Computed values

| Crystal | Symmetry | Case | Theory | Remark | Result | measured |
|---|---|---|---|---|---|---|
| orthorhombic Ba2Se3 | Cmc21 | Ca replacing Ba (CaBa), 1/12 substitution | r2SCAN | - | calculated widest gap near the Fermi level 1.687 eV; calculated gap between filled and empty levels 1.687 eV | - |
| orthorhombic EuCl2 | Pnma | - | PBEsol | - | calculated widest gap near the Fermi level 0.724 eV; calculated gap between filled and empty levels 0.724 eV | - |
| clinopyroxene MgGeO3 | C2/c | S replacing O (SO) (site 2 of 3), 1/24 substitution | TASK | - | calculated widest gap near the Fermi level 3.827 eV; calculated gap between filled and empty levels 3.827 eV | undoped MgGeO3 (Pbca): optical gap 5.68 eV (polycrystal, 295 K, diffuse reflectance) |
| In2SeS | - | neutral Se vacancy defect (VSe) in a sheet, periodic cell with 32 atoms | EV93 | - | calculated widest gap near the Fermi level 1.313 eV; calculated gap between filled and empty levels 1.313 eV | - |
| RbTlIn2I4 | P2/m | - | HISS | - | calculated widest gap near the Fermi level 2.753 eV; calculated gap between filled and empty levels 2.753 eV | - |
| Lu3Al5O12 | Ia-3d | Ti substituting for Lu, 1 in 12 | DD-RSH-CAM | - | calculated widest gap near the Fermi level 6.459 eV; calculated gap between filled and empty levels 6.459 eV; net spin moment of the cell 1 μB; largest spin moment on one atom 0.854 μB | undoped Lu3Al5O12 (Ia-3d): optical gap 7.28 eV (8 K, host exciton peak) |
| Ga2AlAs3 | R3 | Ge substituting for Al (site 1 of 2), 1 in 8 | DD-PBE0 | - | calculated widest gap near the Fermi level 0.849 eV; largest spin moment on one atom 0.079 μB | - |
| Ca4Al6O13 | I-43m | - | HSE12s | - | calculated widest gap near the Fermi level 5.830 eV; calculated gap between filled and empty levels 5.830 eV | - |
| tetragonal CaYSe2F | P4/nmm | neutral Y on the Ca site (YCa), periodic cell with 30 atoms | HSE06 | - | calculated widest gap near the Fermi level 0.505 eV; calculated gap between filled and empty levels 0.000 eV | - |
| orthorhombic ZnCrAlS4 | Imma | neutral Al on the Zn site (AlZn), periodic cell with 28 atoms | PBEsol | doubtful: the moment doesn't fit the electron count, so bands are partly filled on this k-mesh | calculated widest gap near the Fermi level 0.296 eV; calculated gap between filled and empty levels 0.000 eV | - |
| rhombohedral GaAl4P2As3 | R3m | Ge replacing Ga (GeGa), 1/4 substitution | LDA | - | calculated widest gap near the Fermi level 0.753 eV; calculated gap between filled and empty levels 0.000 eV | - |
| Ta2Ru3Si2 | R3m | Ni substituting for Ru (site 1 of 3), 1 in 12 | r2SCAN | doubtful: the moment doesn't fit the electron count, so bands are partly filled on this k-mesh | calculated widest gap near the Fermi level 0.267 eV; calculated gap between filled and empty levels 0.000 eV | - |
| Cu2SiS3 | Cmc21 | Ag substituting for Cu, 1 in 12 | CAM-B3LYP | - | calculated widest gap near the Fermi level 5.595 eV; calculated gap between filled and empty levels 5.595 eV | undoped Cu2SiS3 (Cc): band gap 2.56 eV (powder) |
| hexagonal Tl3CO3F | P63/m | - | HSE06 | - | calculated widest gap near the Fermi level 3.505 eV; calculated gap between filled and empty levels 3.505 eV | - |
| RbMgH2F | P4/mmm | neutral Mg vacancy, 40-atom cell | DD-r2SCANH | - | calculated widest gap near the Fermi level 4.040 eV; calculated gap between filled and empty levels 0.000 eV; net spin moment of the cell 2 μB; largest spin moment on one atom 0.275 μB | - |
| rhombohedral K3Au3As2 | R-3m | Mg replacing Au (MgAu), 1/12 substitution | HSE06 | - | calculated widest gap near the Fermi level 1.452 eV; calculated gap between filled and empty levels 0.000 eV | - |
| o-SiP2 | Pnma | O replacing P (OP) (site 1 of 4), 1/32 substitution | r2SCAN+D3(BJ) | - | calculated widest gap near the Fermi level 0.825 eV; calculated gap between filled and empty levels 0.000 eV | undoped SiP2 (Pnma): optical gap 2.06 eV (5.5 K, A-exciton photoluminescence) |
| triclinic Zn6S5Se | P1 | - | DD-r2SCANH | - | calculated widest gap near the Fermi level 3.323 eV; calculated gap between filled and empty levels 3.323 eV | - |
| monoclinic Hg3Zn4Te7 | Cm | Cd replacing Zn (CdZn) (site 4 of 4), 1/12 substitution | r2SCAN | - | calculated widest gap near the Fermi level 0.458 eV; calculated gap between filled and empty levels 0.458 eV | - |
| monoclinic Cd5B3O9F | Cm | - | MS0 | - | calculated widest gap near the Fermi level 2.219 eV; calculated gap between filled and empty levels 2.219 eV | - |
| enargite-type Cu3PSe4 | - | - | GAM | - | calculated widest gap near the Fermi level 0.436 eV; calculated gap between filled and empty levels 0.436 eV | optical gap 1.4 eV (at room temperature, by diffuse reflectance, on a powder) |
| monoclinic Al6AsSb5 | Cm | neutral Al vacancy defect (VAl) (site 1 of 6), periodic cell with 48 atoms | TPSS | - | calculated widest gap near the Fermi level 0.760 eV; calculated gap between filled and empty levels 0.000 eV | - |
| triclinic AgGaBr2I2 | P1 | neutral He at an interstitial site (He_i), periodic cell with 30 atoms | AM05 | - | calculated widest gap near the Fermi level 2.560 eV; calculated gap between filled and empty levels 2.560 eV | - |
| Th3P4-type Hf3N4 | - | Br replacing N (BrN), 1/16 substitution | TASK | - | calculated widest gap near the Fermi level 2.272 eV; calculated gap between filled and empty levels 0.000 eV | undoped Hf3N4 (I-43d): band gap 2.05 eV (soft X-ray absorption and emission spectroscopy) |
| Y3TaO7 | P-1 | N substituting for O (site 1 of 7), 1 in 28 | HSE06 | - | calculated widest gap near the Fermi level 2.602 eV; calculated gap between filled and empty levels 2.602 eV; net spin moment of the cell 1 μB; largest spin moment on one atom 0.705 μB | - |
| monoclinic Ag2HgGeSTe3 | Cm | - | evGW0@r2SCAN | - | calculated widest gap near the Fermi level 0.608 eV; calculated gap between filled and empty levels 0.608 eV | - |
| trigonal Sr3Ga3Si2SbO14 | P321 | Cd replacing Ga (CdGa), 1/6 substitution | HSE06 | - | calculated widest gap near the Fermi level 3.838 eV; calculated gap between filled and empty levels 1.094 eV; net spin moment of the cell 1 μB; largest spin moment on one atom 0.248 μB | - |
| monoclinic BaTi5O11 | P21/c | neutral Ba vacancy defect (VBa), periodic cell with 68 atoms | HSE06 | doubtful: a hybrid seldom loses a moment, so this one has probably kept a false state from its start | calculated widest gap near the Fermi level 2.293 eV; calculated gap between filled and empty levels 2.293 eV; net spin moment of the cell 0.000 μB; largest spin moment on one atom 0.822 μB | - |
| triclinic AlBr4 | P-1 | Cl replacing Br (ClBr) (site 2 of 4), 2.5% Cl substitution | SCAN0 | - | calculated widest gap near the Fermi level 4.431 eV; calculated gap between filled and empty levels 4.431 eV | - |
| tetragonal Mg2CuAlSe4 | I-42m | Zn replacing Mg (ZnMg), 1/8 substitution | LDA | - | calculated widest gap near the Fermi level 1.283 eV; calculated gap between filled and empty levels 1.283 eV | - |
| monoclinic K2MoO2S2 | C2/c | Te replacing S (TeS), 1/8 substitution | HSE06 | - | calculated widest gap near the Fermi level 2.448 eV; calculated gap between filled and empty levels 2.448 eV | - |
| 4H-ZnS | - | Rh replacing Zn (RhZn) (site 2 of 2), 1/16 substitution | r2SCAN+D3(BJ) | - | calculated widest gap near the Fermi level 0.633 eV; calculated gap between filled and empty levels 0.633 eV | undoped ZnS (4H, P63mc): band gap 3.85 eV |